1. Al2 As1 Sb1 (P4̄m2, #115), +2% isotropic strain within the (001) plane: PBEsol0 computed band gap 1.9 eV
2. O6 Sr2 Ti1 Zr1 (Fm3̄m, #225), +1% isotropic strain within the (111) plane: PBEsol mean atomic volume 13 Å³/atom
3. Ge1 O4 Si1 (P2₁/c, #14), +2% axial strain in the [001] direction: rigid-ion Morse (force field) mean atomic volume 9 Å³/atom
4. α-Ta2C (P-3m1): LDA lowest zone-center optical phonon frequency (negative if imaginary) 131.4 cm⁻¹
5. molybdenum ditelluride, sheet: rSCAN (remark: doubtful: it includes the strain energy of another functional's geometry) ΔH_f -0.3 eV per atom
6. HgS (Cmcm): rev-vdW-DF2 mean atomic volume 22 Å³/atom [experiment: HgS (F-43m): volume 25.05 Å³/atom (diffraction)]
7. Ga1 N2 Sc1 (C2/m, #12): PBE computed band gap 0.9 eV
8. Ag1 Co1 In1 Pd3 (P3m1, #156): MACE-MPA-0 (machine-learned potential) mean atomic volume 16 Å³/atom